DFT results

With PBEsol, we obtain for a hydrogen substitutional on oxygen (6-fold site) in BaMgO2 [P4/nmm, No. 129] (1-in-16 replacement) (remark: doubtful: the cell isn't fully relaxed) a theoretical largest energy gap near the Fermi level of 2.588 eV and a theoretical energy gap between occupied and unoccupied states of 0.000 eV.

With PBEsol, we obtain for a neutral oxygen-site vacancy (site 2 of 3) in Rb4K2Fe2O5 [Cm, No. 8] (26 atoms per supercell) (remark: doubtful) a theoretical largest energy gap near the Fermi level of 0.882 eV.

Calculations on Al2PAs [P3m1, No. 156] with PBEsol yield a theoretical largest energy gap near the Fermi level of 1.521 eV and a theoretical energy gap between occupied and unoccupied states of 1.521 eV.

Calculations on Cd2Zn2SeTe3 [Pm, No. 6] with r2SCAN yield a theoretical largest energy gap near the Fermi level of 1.245 eV and a theoretical energy gap between occupied and unoccupied states of 1.245 eV.

Calculations on AgCu2PS4 [Pmn21, No. 31] with r²SCAN+D3(BJ) yield a theoretical largest energy gap near the Fermi level of 1.526 eV and a theoretical energy gap between occupied and unoccupied states of 1.526 eV.

With HISS, we obtain for an aluminum substitutional on indium in Sc2InN3 [Pmmm, No. 47] (1-in-4 replacement) a theoretical largest energy gap near the Fermi level of 2.444 eV and a theoretical energy gap between occupied and unoccupied states of 2.444 eV.

With mBEEF, we obtain for CaScAsO [Pmma, No. 51] a theoretical largest energy gap near the Fermi level of 0.205 eV and a theoretical energy gap between occupied and unoccupied states of 0.205 eV.

Calculations on a neutral Ca-on-Mg antisite in CaMgPO4F [C2/c] (32-atom cell) with r2SCAN yield a theoretical largest energy gap near the Fermi level of 6.685 eV and a theoretical energy gap between occupied and unoccupied states of 6.685 eV.

Calculations on a neutral cadmium-site vacancy (next to 3 S and 1 Te) in Mg3Cd3S4Te2 [P3m1, No. 156] (48 atoms per supercell) with PBEsol yield a theoretical largest energy gap near the Fermi level of 0.507 eV and a theoretical energy gap between occupied and unoccupied states of 0.000 eV.

Calculations on I substituting for Br in Cs2SCl4Br2 [I4/mmm] (1 in 8) with HSE06 yield a theoretical largest energy gap near the Fermi level of 2.531 eV and a theoretical energy gap between occupied and unoccupied states of 2.531 eV.

Calculations on a phosphorus substitutional on oxygen in 2H delafossite cuprous aluminate (1-in-16 replacement) with HSE06 yield a theoretical largest energy gap near the Fermi level of 1.934 eV, a theoretical energy gap between occupied and unoccupied states of 0.000 eV, a net μ_spin per cell of 1 μB and a largest on-site spin moment of 0.310 μB.

Calculations on a lutetium substitutional on niobium in fergusonite lanthanum niobate (1-in-4 replacement) with r2SCAN yield a theoretical largest energy gap near the Fermi level of 3.497 eV and a theoretical energy gap between occupied and unoccupied states of 0.428 eV. Experimentally, LaNbO4 (C2/c) has an optical gap of 4.35 eV (from a fit that allows for excitons, at an unstated temperature, by diffuse reflectance, on a powder).

With PBEsol, we obtain for neutral gallium on the phosphorus site (site 4 of 7) in Ga5Al2P7 [Cm, No. 8] (42 atoms per supercell) (remark: doubtful: the moment doesn't fit the electron count, so bands are partly filled on this k-mesh) a theoretical largest energy gap near the Fermi level of 0.811 eV and a theoretical energy gap between occupied and unoccupied states of 0.000 eV.

With HSE06, we obtain for IrSnSe [P21/c, No. 14] a theoretical largest energy gap near the Fermi level of 0.928 eV and a theoretical energy gap between occupied and unoccupied states of 0.928 eV.

With r²SCANh, we obtain for ZnIrF6 [R-3, No. 148] a theoretical largest energy gap near the Fermi level of 2.054 eV, a theoretical energy gap between occupied and unoccupied states of 1.518 eV and a largest on-site spin moment of 0.780 μB.

Calculations on a neutral native hydrogen interstitial in HCrO2 [Cc, No. 9] (32 atoms per supercell) with HSE06 yield a theoretical largest energy gap near the Fermi level of 2.441 eV, a theoretical energy gap between occupied and unoccupied states of 0.327 eV, a net μ_spin per cell of 1 μB and a largest on-site spin moment of 3.117 μB. As measured, HCrO2 (phase not stated) has an optical gap of 3.0 eV (n-type inner layer of passive film on Cr, pH 8.5 buffer, photocurrent spectroscopy).